First-principles data

Crystal	Space group	Case	expt.	Functional	Remark	Result
orthorhombic Al5Cu2NiCoRu	Amm2	-	-	HSE06	-	mean density of states in a window of roughly ±0.2 eV centred on E_F 0.200 states/eV per atom; spin polarization P close to the Fermi level 9.38 %; largest atomic spin magnetic moment 1.376 μB
GeSc2HfO6	P-6m2	on the lattice of CdSc2HfO6	-	LDA	-	mean density of states in a window of roughly ±0.2 eV centred on E_F 0.111 states/eV per atom
rutile-type tungsten dioxide	-	-	-	HSE06	-	mean density of states in a window of roughly ±0.2 eV centred on E_F 0.149 states/eV per atom
AgFeBr2I2	C2	-	-	MACE-MPA-0 (machine-learned potential)	doubtful: it relaxed to a cell whose proportions differ from the given one's by over 8%	heat of formation -0.5 eV atom⁻¹
orthorhombic Cd2Fe3B2	Cmmm	-	-	PBEsol	-	mean density of states in a window of roughly ±0.2 eV centred on E_F 0.573 states/eV per atom; spin polarization P close to the Fermi level -8.74 %; largest atomic spin magnetic moment 2.624 μB
monoclinic cesium bismuth telluride (CsBi4Te6)	C2/m	biaxially strained by +2% in the (100) plane, cell otherwise fixed	unstrained CsBi4Te6 (C2/m): band gap = 0.08 eV (approximate)	HSEsol	-	calculated band gap E_g 0.8 eV
trigonal InGeTe3	P-31m	biaxially strained by +1% in the (0001) plane, cell otherwise fixed	-	rev-vdW-DF2	doubtful: the gap is so narrow that the bands may be crossed or inverted	calculated min. direct gap 0.467 eV
hexagonal titanium monocarbide (TiC)	P63/mmc	at 8 gigapascals	-	LDA	-	mean density of states in a window of roughly ±0.2 eV centred on E_F 0.257 states/eV per atom; average Fermi velocity 4.296 10⁵ m/s
tetragonal Ti2Sr2As2OF2	I4/mmm	-	a = 4.049 Å	r2SCAN	-	density 4.955 g/cm^3; ⟨d_NN⟩ 2.369 Å; unit cell dimension a 4.034 Å; cell parameter along the c axis 19.55 Å; average nearest-neighbor distance at the 4-coordinate As site 2.701 Å
Cd2HfZrN4	P2/m	-	-	HSE06	-	calculated min. direct gap 3.220 eV; G_VRH 74.37 GPa; VRH-averaged elastic modulus E 197.7 GPa; Voigt-Reuss-Hill Poisson ratio ν_VRH 0.329; polycrystalline longitudinal sound velocity 5.697 km s⁻¹; shear sound speed (polycrystalline) 2.875 km s⁻¹
tetragonal CdMgSe2	P-4m2	at the lattice parameters of MgCdS2	-	PBEsol	-	electron band mass 0.15 m₀
HfSc5Ru8In2	P2/m	-	-	PBEsol	-	mean density of states in a window of roughly ±0.4 eV centred on E_F 0.828 states/eV per atom; G_VRH 73.48 GPa; VRH-averaged elastic modulus E 192.9 GPa; Voigt-Reuss-Hill Poisson ratio ν_VRH 0.313; polycrystalline longitudinal sound velocity 5.373 km s⁻¹; shear sound speed (polycrystalline) 2.805 km s⁻¹
trigonal FeAcO6Br	P312	at the lattice parameters of AcFeO6I	-	PBEsol	doubtful	magnetization M 0.2 μ_B/atom
L12 Pd3V	-	+1% isotropic strain within the (001) plane	unstrained Pd3V (I4/mmm): volume = 14.34 Å³/atom (diffraction)	MEAM (force field)	-	average volume per atom 15 Å3/atom
trigonal TlHgRbCl6	P312	-	-	PET-OMAD-S (machine-learned potential)	-	G_VRH 4.18 GPa; VRH-averaged elastic modulus E 11.46 GPa; elastic stiffness constant C11 27.34 GPa; elastic stiffness constant C12 18.73 GPa; elastic stiffness constant C13 10.38 GPa; elastic stiffness constant C33 14.26 GPa
Li2SiO3	Cmc21	+2.4% uniaxial strain along [010]	unstrained Li2SiO3 (Cmc21): volume = 9.83 Å³/atom (298 K, diffraction)	PET-MAD-S 1.6+D3(BJ) (machine-learned potential)	-	average volume per atom 10 Å3/atom